DFT results

Pt₃ZrSe₈ (P2/m), -0.8% equibiaxial strain in (001); r2SCAN; average DOS within approximately ±0.4 eV of the Fermi level 0.191 states/eV per atom
InGaP2 (P3m1), -2.4% biaxial strain in the (0001) plane; PBEsol; average volume per atom 21.9 A^3/atom
HfPI (P3m1); vdW-DF2 (remark: without LO-TO splitting); highest optical phonon frequency at Γ 278 cm⁻¹
TlGeI₃ (R3m); r2SCAN; crystal density 5.005 g/cm³; avg. NN distance r_NN 2.891 Å; lattice parameter a 8.244 Å; c-axis length 11.12 Å; Tl-site bond length averaged over the 12 nearest neighbours 4.226 Å
AlMn₃Hf₂ (P6₃/mmc); PBE; lattice parameter a 4.964 Å; c-axis length 8.227 Å
TiSnPb₂O₆ (I4mm); MACE-MPA-0 (machine-learned potential); average volume per atom 14.9 A^3/atom
Ba2YGaS5 (Cmc21), -1% biaxial strain in the (010) plane; PBEsol; average volume per atom 25.2 A^3/atom
YLuAl2O6 (P-3m1), -2.4% biaxial strain in the (0001) plane; PBEsol; strain perpendicular to the (0001) plane 2.561 %
AlGaSc₂O₆ (R3), -3% equibiaxial strain in (0001); PBEsol; E_strained − E_unstrained 26.43 meV/atom; average in-plane stress (tensile positive) -13.68 GPa
Ca₃PBi (P6̄m2); r2SCAN; E_form -0.95 eV atom⁻¹
Li2ZnMnO4 (P-6m2); PBE; E_form -1.66 eV atom⁻¹
1T-HfSe₂, +3.6% [112̄0]/[0001] shear strain; PBE+D3(BJ); calculated band gap E_g 0.18 eV [expt.: unstrained HfSe2 (1T octahedral layered, P-3m1): band gap = 1.13 eV]